DFT results

crystal & space group & method & volume [Å³/atom] & expt. \\
\hline
ScZrGa$_{2}$ & Amm2 & DFT (r2SCAN) & 20 & - \\
NaLi4Cu3F12 & Im-3 & DFT (r2SCAN) & 10 & - \\
Sr6AgZn2 & C2/m & DFT (r2SCAN) & 39 & - \\
CrAu$_{14}$In & Amm2 & DFT (r2SCAN) & 18 & - \\
AgIr$_{2}$O$_{6}$ & P-31m & DFT (r2SCAN) & 12 & - \\
BaFeSi$_{4}$O$_{10}$ & P4/nmm & r2SCAN+U & 14 & BaFeSi4O10 (P21212): volume = 13.62 Å³/atom (diffraction) \\
Ti5Ta5Mo2 & C2/m & DFT (r2SCAN) & 17 & - \\
LiCoScF$_{6}$ & P-31c & r2SCAN+U & 12 & - \\
NaAgPuBr6 & P-31c & r2SCAN+U & 31 & - \\
ScFeGe & P4/nmm & DFT (r2SCAN) & 17 & - \\
AgNiPuO$_{6}$ & P-31c & r2SCAN+U & 12 & - \\
MgCrRh4Ga2 & P4/mmm & DFT (r2SCAN) & 14 & - \\